{"compound": "SrCuCrF7", "space_group": "C2/c", "method": "r²SCAN", "volume [Å³ per atom]": 14}
{"compound": "Hf6PoTe2", "space_group": "#193", "method": "r²SCAN", "volume [Å³ per atom]": 24}
{"compound": "LuOs3Be2", "space_group": "P6/mmm", "system": "no spin", "method": "r²SCAN", "volume [Å³ per atom]": 14}
{"compound": "Cs2ZrSb2", "space_group": "Ibam", "method": "r²SCAN", "volume [Å³ per atom]": 48}
{"compound": "Ac2NiMnO6", "space_group": "#148", "method": "PBE+U", "volume [Å³ per atom]": 13}
{"compound": "OsGa2Al", "space_group": "#136", "method": "GGA-PBE", "volume [Å³ per atom]": 18}
{"compound": "SrCu2Cd(CN)6", "space_group": "#1", "method": "r²SCAN", "volume [Å³ per atom]": 21}
{"compound": "NaLi2AlF6", "space_group": "#45", "method": "PBE0", "volume [Å³ per atom]": 11}
{"compound": "Rb3W2I9", "space_group": "#160", "method": "r2SCAN+rVV10", "volume [Å³ per atom]": 39}
{"compound": "Rb2CuRhCl6", "space_group": "#164", "method": "HSEsol", "volume [Å³ per atom]": 25}
{"compound": "HS2O4Cl3", "space_group": "#2", "method": "r2SCAN+D4", "volume [Å³ per atom]": 19}
{"compound": "Ba2AcBiO6", "space_group": "#148", "method": "r²SCAN", "volume [Å³ per atom]": 18}
{"compound": "CsAg3O2", "space_group": "#164", "method": "r²SCAN", "volume [Å³ per atom]": 25}
{"compound": "SrLaNiO4", "space_group": "P4/mmm", "method": "r²SCAN", "volume [Å³ per atom]": 13}
{"compound": "copper(II) hexafluorotitanate", "space_group": "#123", "method": "r2SCAN+U", "volume [Å³ per atom]": 15}
{"compound": "YAuSb", "space_group": "P63/mmc", "method": "r²SCAN", "volume [Å³ per atom]": 26}
{"compound": "α-sodium azide", "method": "r²SCAN", "volume [Å³ per atom]": 14}
{"compound": "CdTlSb", "space_group": "#62", "expt.": "volume 28.34 Å³/atom (diffraction)", "method": "r2SCAN+rVV10", "volume [Å³ per atom]": 29}
{"compound": "Cs2O", "space_group": "Pa-3", "expt.": "Cs2O (R-3m): volume 33.10 Å³/atom (diffraction)", "method": "GGA-PBE", "volume [Å³ per atom]": 33}
{"compound": "Cs2CoP2", "space_group": "#63", "method": "r²SCAN", "volume [Å³ per atom]": 30}
{"compound": "quadruple perovskite EuCu3Mn4O12", "method": "r²SCAN", "volume [Å³ per atom]": 10}
{"compound": "Ru2MnIn", "space_group": "#225", "method": "r²SCAN", "volume [Å³ per atom]": 15}
{"compound": "K2MnO2", "space_group": "#71", "method": "HSE", "volume [Å³ per atom]": 16}
{"compound": "RbLu2Br7", "space_group": "P21/m", "method": "GGA-PBE", "volume [Å³ per atom]": 41}